First-principles data

DFT (r2SCAN) gives a (3 1 0)-oriented surface of cubic MoAl12 in Im-3 a specific surface energy of 1.26 J/m².

VASP (PBEsol with hybrid band edges) gives GeO2, doped with 10^15.8 cm⁻³ Ga, grown at 1000 °C with anion share 0.9 and 10^0 bar of hydrogen, annealed at 1000 °C (remark: hydrogen from H2 or its compound with the anion, whichever gives it the lower chemical potential) a Fermi level position at 300 K of 0.557 eV, a log10 dopant solubility [cm^-3] of 18.45 and a solute supersaturation Δμ of -1.31 eV.

DFT (r2SCAN) predicts that hexagonal TbTh2Al6 in P6/mmm has a V/N of 23.1 A^3/atom.

r2SCAN+rVV10 predicts that orthorhombic CaThSi3 in Cmcm has a ρ of 5.54 g cm⁻³, an energy relative to competing phases of 14 meV per atom, a cohesive energy (E_coh) of 5.23 eV per atom and a DOS at the Fermi level of 0.38 per eV per atom.

DFT (r2SCAN) predicts that cubic ThUAl4 in F-43m has a magnetovolume expansion of 4.04 % and a magnetic deformation proxy of 0.77 %.

DFT (PBE) gives tetragonal ScZr3 in I4/mmm a V/N of 23.3 A^3/atom.

DFT (PBE) predicts that trigonal CsAu5Sn4 in P-3m1 has a magnetic moment of 0.00 μ_B/atom.

Our DFT code (PBEsol) gives Cu: the Cu(111) surface with 1 O and 1 Si added, structure 3d9686 an energy relative to the initial configuration of -0.02 eV.

DFT (r2SCAN) gives monoclinic CsBa3Pb2F11 in Cm a magnetic moment of 0.00 μ_B/atom.

Our DFT code (r2SCAN) gives silicon–germanium with 10% germanium content, grown at 425 °C and doped with boron to 10^19.45 atoms/cm³ (remark: an upper limit) a common logarithm of the compensating charge per cubic centimetre of 12.

Our DFT code (r2SCAN) gives GaAs, doped with 10^17.9 cm⁻³ Mg, grown at 600 °C with anion share 0.5 (remark: an upper limit) a common logarithm of the compensating charge per cubic centimetre of 12.

BEEF-vdW gives tetragonal Tl2Cu9Se6 in P422 (compare: mixture) an energy of formation ΔEf at the BEEF-vdW level of -0.147 eV per atom, a Bayesian error estimate for the energy of formation (BEEF-vdW) of 0.072 eV per atom, a spread in the energy relative to the mixture of competing phases of 25 meV per atom and a fraction of ensemble samples in which its formation from the competing phases is energetically favourable of 8 %.

r2SCAN+rVV10 gives tetragonal Be9Te6Se2Br2 in P-4m2 a magnetic moment of 0.00 μ_B/atom.

r2SCAN+rVV10 predicts that rhombohedral LuInS2 in R-3m has a V/N of 24.1 A^3/atom.

DFT (PBE) gives cubic diplatinum silicide in Fm-3m a V/N of 15.8 A^3/atom. Experiment gives Pt2Si (I4/mmm) a volume of 15.49 Å³/atom (diffraction).

DFT (r2SCAN) gives tetragonal Zr5Te4 in I4/m a formation energy per atom of -0.96 eV per atom.

RPBE predicts that the (100) surface of MgCu4In in F-43m has a ΔE_H (RPBE) of -0.18 eV, a ΔE_ads(CH3) at the RPBE level of 0.99 eV and a RPBE adsorption energy of H relative to that of CH3 of -1.17 eV.

r2SCAN+rVV10 gives Mo2SeCl2 in Cmcm a ρ of 5.00 g cm⁻³, an energy relative to competing phases of 8 meV per atom and a cohesive energy (E_coh) of 4.40 eV per atom.

PBE with spin-orbit coupling, by independent particles and with the shift to HSE06's gap, at 589 nm gives PbThF8 in P-1 (gap: HSE06, wavelength: 589, thickness: 500) a refractive index n at 589 nm with SOC (below the direct band gap) of 1.71 and a SOC-included birefringence at 589 nm (if the photon energy is less than the direct gap) of 0.025.

VASP (PBE, rigid bands) gives H|Si2|Cl at −3% strain with 16×10¹² electrons per cm² a band gap change due to the Stark effect of -28 meV, a gate voltage Vg of 2.56 V and a capacitance-equivalent oxide thickness of 1.66 nm.

TASK gives LuScN2 in R-3m a computed Eg,dir^TASK − Eg,fund^TASK of 0.85 eV.

r2SCAN+rVV10 gives HgCrO4 in Cmcm a formation energy per atom of -1.34 eV per atom.

DFT (r2SCAN) predicts that UWB4 in Cmmm has a formation energy per atom of -0.54 eV per atom.

DFT (PBE) predicts that orthorhombic YNiSi in Pnma has a formation energy per atom of -0.83 eV per atom.